Calculated properties

Formula; Space group; Method; Average volume per atom [Å³/atom]; measured
ErNiBC; P4/nmm; DFT-r2SCAN; 12; -
orthorhombic calcium ferrate(IV); -; r²SCAN+U; 11; -
Ca5Pd2Si; I4/mcm; DFT-r2SCAN; 26; -
Sc3Mg2Hf2Al13; P4/mmm; DFT-r2SCAN; 17; -
LaYTe3; Pnma; r²SCAN+rVV10; 32; -
LiBe2AlO4; R-3m; DFT-r2SCAN; 7; -
PbCdCl6; P312; r²SCAN+rVV10; 28; -
CaPaRu2; Fm-3m; DFT-r2SCAN; 19; -
SrTaF7; P21; DFT-r2SCAN; 16; -
ThPa4; P4/nmm; DFT-r2SCAN; 26; -
TaOBr2; C2/m; HSE06+D3; 22; -
alpha-LiAlO2; R-3m; DFT-r2SCAN; 8; LiAlO2 (P41212): volume 10.52 Å³/atom (diffraction)
DyNiGe2; Immm; DFT-r2SCAN; 17; volume 18.22 Å³/atom (293 K, diffraction)
LiTl2InCl6; I4/m; r²SCAN+rVV10; 25; -
GaAl4Ge3Te4; Pmn21; r²SCAN+rVV10; 28; -
PdGa2; Fm-3m; DFT-r2SCAN; 17; -